* AlB7N8 (space group P-6m2): HSE06+D3(BJ) computed smallest direct gap 4.057 eV
* Pb$_{2}$TeS (space group R$\bar{3}$m): LDA (VWN) computed smallest direct gap 0.527 eV
* CSnO$_{4}$ (space group C2): GW (G0W0 from PBE) computed smallest direct gap 3.274 eV
* CdGeNAs (space group P3m1): r2SCAN+D3(BJ) computed smallest direct gap 0.166 eV
* rock-salt PbSe (space group Fm-3m), +2% biaxial strain in the (001) plane: GW (G0W0 from LDA) computed smallest direct gap 0.577 eV [experiment: unstrained PbSe (rocksalt, Fm-3m): smallest direct gap = 0.29 eV (300 K, direct)]
* TaO$_{2}$Br (space group P4/mmm): GW (G0W0 from PBE) computed smallest direct gap 3.051 eV
* Ga2PAs (space group P3m1), -1.5% biaxial strain in the (0001) plane: PBE0@PBE computed smallest direct gap 2.550 eV [experiment: GaP0.5As0.5 (alloy, F-43m): smallest direct gap = 2.04 eV (polycrystal, 1e+17 carriers per cm³, 300 K, electroreflectance)]
* Rb3Bi (space group Fm-3m), at 2 GPa: GW (G0W0 from PBE) computed smallest direct gap 1.403 eV
* Ag$_{2}$PbO$_{2}$ (space group C2/c), -3% uniaxial strain along [100]: PBE computed smallest direct gap 1.688 eV
* β-tridymite SiO$_{2}$, +1.6% uniaxial strain along [0001], other dimensions held: PBE+D3(BJ) computed smallest direct gap 5.300 eV [experiment: unstrained SiO2 (P42/mnm): optical gap = 8.75 eV (single crystal, 290 K, optical absorption threshold)]
* K2AuAsCl6 (space group Fm-3m): r2SCAN+D3(BJ) (remark: doubtful: the gap is so narrow that the bands may be crossed or inverted) computed smallest direct gap 1.740 eV
* Li2SrNb2O7 (space group Cmcm), -1.5% uniaxial strain along [010]: HSE06@PBE computed smallest direct gap 3.749 eV